First-principles data

Q: What does PET-MAD-S 1.6 (machine-learned potential) give for SnSiGe2O8 [P2/m, monoclinic] (sheared by +1.12% between the [001] and [010] axes) (remark: without LO-TO splitting)?
A: The highest-frequency Γ mode without LO–TO splitting is 872 cm^-1.

Task: estimate the PBE result for SrTiO3 [P4mm, tetragonal].
Answer: calculated Eg 1.90 eV
When SrTiO3 (Pm-3m) is measured, the band gap is 3.2 eV (powder, photoelectrochemical photocurrent spectrum).

Task: estimate the PBE result for Sr2Rh3Ni6 [R-3c].
Answer: unit-cell edge length a 7.944 Å and cell parameter along the c axis 19.99 Å

Q: What does LDA give for BaCO3 [C2/m]?
A: The formation enthalpy is -2.52 eV/atom.
As measured, BaCO3 (Pnma) has a formation enthalpy of -1218 kJ/mol (298 K).

Task: estimate the r²SCAN result for NbTi5C2N2 [C2, monoclinic] (-2% (001) biaxial strain).
Answer: atomic volume 11.4 Å^3/atom

Q: What does PBEsol+D3(BJ) give for MgZn2O3 [Cmc21, orthorhombic] (-3% uniaxial deformation along [010])?
A: The CBM effective mass is 0.23 m0.

Q: What does LDA give for 3C-AlN (remark: doubtful)?
A: The mh* (harmonic average over directions) is 0.664 m0.

Q: What does PBE give for rock salt YN?
A: The atomic volume is 14.8 Å^3/atom.
Experiment gives it a volume of 14.65 Å³/atom (diffraction).

Q: What does PBEsol give for Bi2FeAlO6 [R3, rhombohedral] (+3% (0001) biaxial strain) (remark: not the ground state)?
A: The atomic volume is 12.2 Å^3/atom.

Task: estimate the GW (G0W0@PBE) result for GaAl3As4 [Amm2, orthorhombic] (+2.4% biaxial strain parallel to (100), zero out-of-plane strain).
Answer: calculated smallest valence-to-conduction band gap at the same k-point 1.612 eV
When unstrained Ga0.25Al0.75As (alloy, F-43m) is measured, the smallest direct gap is 2.42 eV (300 K, Schottky barrier photoresponse).

Task: estimate the HSE06 result for a nanosheet of GeSb2Te4 (biaxially strained in plane by -2%).
Answer: calculated smallest valence-to-conduction band gap at the same k-point 0.797 eV

Q: What does PBE+D3 give for LaCeCu2Sn2 [P-3m1, trigonal] (remark: doubtful: it includes the strain energy of another functional's geometry)?
A: The formation enthalpy is -0.48 eV/atom.